Calculated properties

Cl substituting for S in ZrSnSSe3 (space group P3m1) (1 in 4) was studied in PBE+D3(BJ), where its substitution energy equals -0.2 eV.
The (100) surface plane of IrCo2 (space group Immm, orthorhombic) (5.1-Å-thick slab) was studied in PBEsol (remark: doubtful), where its surface energy equals 3.4 J/m2.
low quartz (silica) was studied in LDA, where its formation energy equals -3.1 eV/atom. In the lab, it shows a formation enthalpy of -910.94 kJ/mol (alpha quartz).
Within HSEsol, a nanosheet of PtS2 (platinum disulfide) (space group P-3m1, trigonal) (2-layer stack) is found to have a calculated smallest direct gap of 1.921 eV.
iodargyrite (silver iodide) was studied in PBE0, where its calculated widest gap near the Fermi level equals 3.207 eV and its calculated gap between filled and empty levels equals 3.207 eV. Measurements on it find a band gap of 2.8 eV.
Within HSE06, the (100) surface plane of In3PAsSb (space group Imm2, orthorhombic) (6.5-Å-thick slab) is found to have an ionization potential of 5.0 eV.
Within HSE06@PBE, the (100) surface plane of theta-aluminum oxide (5.8-Å-thick slab) is found to have an electron affinity of 2.4 eV. In the lab, Al2O3 (phase not stated) shows an electron affinity of 1.35 eV.
Within PBE, an In-on-Pb substitution in B1 lead telluride (sublattice concentration 1/16) (remark: doubtful) is found to have a net spin moment of the cell of 0.291 μB and a largest spin moment on one atom of 0.035 μB.
Within PBEsol, a nanosheet of In3Sb3SeS5Te3 is found to have a mean distance to the nearest neighbour of 2.742 Å, a height between the outermost atoms of 6.464 Å, a lattice constant a of 6.852 Å, a mean distance from Se to its 3 nearest neighbours of 2.890 Å and a mean distance from S to its 3 nearest neighbours of 2.680 Å.
Within PBE+D3(BJ), In2SbAs (space group P-4m2, tetragonal) is found to have a highest zone-centre vibration of the computed cell of 199.5 cm⁻¹ and an energy of mixing from InSb and InAs in the F-43m structure of 20.62 meV/atom.
The (010) surface of TiNiAl4 (space group Amm2) (7.8 Å film) was studied in LDA (remark: doubtful: it includes the strain energy of another functional's geometry), where its surface energy equals 1.8 J/m2.
Within LDA, a neutral interstitial C atom in YB6 (yttrium hexaboride) (space group Pm-3m, cubic) (supercell of 28 atoms) is found to have a density of states within about 0.4 eV of the Fermi level of 0.122 states/eV per atom.
Within SevenNet-l3i5 (machine-learned potential), MgZnCd4O6 (space group Cm, monoclinic) is found to have a volume of 15 Å³/atom.
The (11-20) surface plane of AlB3P2As2 (space group R3m, rhombohedral) (8.5-Å-thick slab) was studied in PET-OMAD-S (machine-learned potential), where its surface energy equals 1.1 J/m2.
YFeNiSi2 (space group I-4m2, tetragonal) was studied in RPBE (remark: doubtful: it includes the strain energy of another functional's geometry), where its formation energy equals -0.7 eV/atom.
A neutral Zr vacancy in ZrN (zirconium nitride) (space group P6_3/mmc, hexagonal) (Zr-rich environment, 36 atoms per supercell) was studied in PET-OMat-S (machine-learned potential), where its formation energy equals 4.0 eV.
A Sc-on-La substitution in NaCl-type lanthanum monotelluride (sublattice concentration 1/16) was studied in PBEsol (remark: doubtful: it includes the strain energy of another functional's geometry), where its substitution energy equals 1.3 eV.
Within PBE+D3(BJ), a nanosheet of 1T-hafnium disulfide (1 layer thick) is found to have a cleavage energy of 0.4 J/m2.
Li3FeN2 (space group C2/c) was studied in r2SCAN, where its density of states within about 0.4 eV of the Fermi level equals 0.390 states/eV per atom, its spin polarisation near the Fermi level equals 49.40 % and its largest spin moment on one atom equals 2.167 μB.
Within PBE, a neutral Ti vacancy in ScTi3N4 (space group Pm-3m) (32-atom cell) is found to have a density of states within about 0.4 eV of the Fermi level of 0.322 states/eV per atom.
Ge substituting for Ga in Hf2GaSb3 (space group P-4m2) (1 in 4) was studied in PBE, where its density of states within about 0.4 eV of the Fermi level equals 0.353 states/eV per atom.
TiNbO4 (space group Pc, monoclinic) was studied in r2SCAN, where its calculated band gap equals 0.0 eV.
The (11-20) surface plane of HfZrSe4 (space group R-3m, rhombohedral) (7.4-Å-thick slab) was studied in r2SCAN, where its mean distance to the nearest neighbour equals 2.640 Å, its distance between the film's outermost nuclei equals 5.339 Å and its shortest distance between two atoms equals 2.618 Å.
The (100) surface plane of rutile titanium dioxide (9.2-Å-thick slab) was studied in optB86b-vdW, where its ionization potential equals 7.9 eV. When TiO2 (P42/mnm) is measured, the ionisation energy is 7.57 eV (single crystal, (001) face, UPS work function plus XPS valence-band edge).
tetragonal zircon BVO (space group I4_1/amd, tetragonal) was studied in MS2 (remark: doubtful: it includes the strain energy of another functional's geometry), where its formation energy equals -2.0 eV/atom.
TaWN2 (space group Imm2, orthorhombic) was studied in r2SCAN, where its volume equals 11 Å³/atom.
Within PBE+D3(BJ), VSn3S8 (space group P-3m1, trigonal) is found to have a lattice constant a of 7.242 Å, a lattice constant c of 5.515 Å, a density of 4.399 g/cm³ and a mean spacing of the layers of 5.515 Å.
A thin film exposing the (001) face of Co3Pd2 (t_film ≈ 8 Å, surface ∥ parent {210}_cubic) was studied in PBEsol, where its magnetic moment equals 1.2 μB/atom.
Within PBE+D3, a Sb-on-Si substitution in GeSiO4 (space group P-42_1m, tetragonal) (sublattice concentration 1/4) (remark: doubtful: it includes the strain energy of another functional's geometry) is found to have a substitution energy of 6.8 eV.
The (100) surface plane of rutile germania (13.3-Å-thick slab) was studied in PBEsol, where its ionization potential equals 8.3 eV.
Within LDA, the (100) surface plane of NiSn (space group Pnma, orthorhombic) (8.8-Å-thick slab) (remark: doubtful: it includes the strain energy of another functional's geometry) is found to have a surface energy of 1.5 J/m2.
Within LDA, a neutral As vacancy in Al2PAs (space group P3m1) (36-atom cell, from the pure elements) (remark: doubtful: it includes the strain energy of another functional's geometry) is found to have a formation energy of 4.0 eV.